21H-silicon carbide, +1% isotropic strain within the (0001) plane
functional: Vashishta (force field)
average volume per atom: 10.5 Å^3/atom
experiment: unstrained SiC (R3m): volume = 10.35 Å³/atom (diffraction)

cubic copper(I) oxide (Cu₂O) in Fm-3m, no. 225
functional: r2SCAN+D4
average volume per atom: 10.9 Å^3/atom
experiment: Cu2O (Pn-3m): volume = 12.96 Å³/atom (diffraction)

trigonal Pb₅ZnSTe₅ in P3m1, no. 156
functional: PBEsol+U
average volume per atom: 38.7 Å^3/atom

VSn4 in I-42m
functional: DFT-r2SCAN
remark: doubtful
average volume per atom: 25.6 Å^3/atom

orthorhombic Zr₆FeCd₅ in Immm, no. 71, at 2 gigapascals
functional: DFT-HSE06
average volume per atom: 20.2 Å^3/atom

rhombohedral VCoNi₂Si₈ in R-3m, no. 166, at 6 gigapascals
functional: PET-OMat-S (machine-learned potential)
average volume per atom: 13.1 Å^3/atom

tetragonal Na₃NbO₈ in I-42m, no. 121
functional: MACE-MPA-0 (machine-learned potential)
average volume per atom: 13.5 Å^3/atom

cubic Ba₂IrO₆ in Fm-3m, no. 225
functional: DFT-r2SCAN
average volume per atom: 15.2 Å^3/atom

cubic tellurium (Te) in Pm-3m, no. 221, at 1.5 gigapascals
functional: DFT-r2SCAN
average volume per atom: 31.6 Å^3/atom
experiment: Te (P3121) at ambient pressure: volume = 34.00 Å³/atom (diffraction)

rhombohedral Y₄Zn₃In in R-3m, no. 166, +2% isotropic strain within the (11-20) plane
functional: DFT-r2SCAN
average volume per atom: 24.3 Å^3/atom

MgCdSeTe in R3m, +1% biaxial strain in the (10-10) plane
functional: PET-MAD-S 1.6 (machine-learned potential)
average volume per atom: 31.1 Å^3/atom

In5N2PAs2 in R3m
functional: DFT-r2SCAN
average volume per atom: 22.4 Å^3/atom

Rb4MoS4 in P-43m
functional: MACE-MPA-0 (machine-learned potential)
average volume per atom: 35.6 Å^3/atom

SbAs3Se6 in P21/m, +0.8% uniaxial strain along [100]
functional: rev-vdW-DF2
average volume per atom: 25.3 Å^3/atom

La2Li3AlPb4 in P-4m2
functional: DFT-r2SCAN
average volume per atom: 24.5 Å^3/atom

WRu3FeSi5 in P4mm
functional: DFT-r2SCAN
average volume per atom: 12.3 Å^3/atom